Computed values

orthorhombic Na2FeH4 (Fmmm) (spiral order, spins rotating in 120° steps) was studied in r²SCAN, where its theoretical energy gap equals 0.00 eV.
Within HSE, monoclinic In2Ti2O7 (C2/m) is found to have a theoretical energy gap of 4.88 eV.
Within HSE, Tl2PdF3Br (Amm2) (+2.25% shear strain between [001] and [100]) is found to have a theoretical energy gap of 2.90 eV.
Within DFT-LDA, tetragonal Nb5MoSi2 (P-4m2) is found to have a theoretical energy gap of 0.00 eV.
Within DSH, tetragonal CO2 (P42/mnm) (under an applied pressure of 2 GPa) is found to have a theoretical energy gap of 11.63 eV.
Within r²SCAN, Na3SbO4 (P-43n) is found to have a theoretical energy gap of 2.99 eV.
monoclinic Mn3FePb2F12 (C2) was studied in HSE (remark: doubtful: the k-points may have missed a band edge, or a crossing of bands), where its theoretical energy gap equals 3.48 eV.
Within HSEsol, orthorhombic Li7Cu (Cmmm) is found to have a theoretical energy gap of 0.00 eV.
tetragonal Co2TaSi2 (I4/mmm) (ε_biax = +2.4% in the (100) plane, all other strains zero) was studied in SG4, where its theoretical energy gap equals 0.00 eV.
trigonal VPt2Se6 (P-3m1) was studied in TM, where its theoretical energy gap equals 0.00 eV.
β-CuGaO2 was studied in r2SCANh (remark: doubtful), where its theoretical energy gap equals 0.61 eV. In experiments on it, the optical gap is 1.47 eV (at an unstated temperature, by diffuse reflectance, on a powder).
Within AM05, monoclinic Hf2VTe6 (C2/m) is found to have a theoretical energy gap of 0.00 eV.
Within HSE, cubic SnSTe (F-43m) (using the ReSTe cell parameters) is found to have a theoretical energy gap of 0.00 eV.
orthorhombic Ru3Pt (Imm2) (applied [100]–[010] shear of +4.5%) was studied in HSE, where its theoretical energy gap equals 0.00 eV.
Within PBE0, As2Se3 (C2/m) (-1% uniaxial strain along [010]) is found to have a theoretical energy gap of 1.62 eV. Experiment gives unstrained As2Se3 (amorphous) an optical gap of 1.8 eV (approximate).
tetragonal Ni3C2 (P4/mbm) (under an applied pressure of 6 GPa) was studied in DFT-LDA, where its theoretical energy gap equals 0.00 eV.
Within GGA-PBEsol, rhombohedral Ca3FeRuSe8 (R3m) is found to have a theoretical energy gap of 0.00 eV.
Within HSE, monoclinic YScN2 (C2/m) is found to have a theoretical energy gap of 1.02 eV.
AuCu2Li (I-4m2) (+2.4% biaxial strain in the (110) plane, other dimensions held) was studied in HSE, where its theoretical energy gap equals 0.00 eV.
Within SCAN, cubic MgIrRhAl (F-43m) (biaxial ε∥ = +1%, (001) plane) is found to have a theoretical energy gap of 0.00 eV.
Within HSE, monoclinic Ge3STe2 (Cm) is found to have a theoretical energy gap of 0.82 eV.
Within r²SCAN, CoCuBi (F-43m) is found to have a theoretical energy gap of 0.00 eV.
Within GW (G0W0 from PBE), monoclinic Na3TaF8 (C2/c) (biaxial ε∥ = +2%, (100) plane) is found to have a theoretical energy gap of 9.02 eV.
scheelite-type YVO4 (I41/a) (+1.2% biaxial strain in the (100) plane) was studied in GGA-PBEsol, where its theoretical energy gap equals 2.69 eV. In experiments on unstrained YVO4 (zircon, I41/amd), the band gap is 3.8 eV (single crystal, optical absorption and reflectance).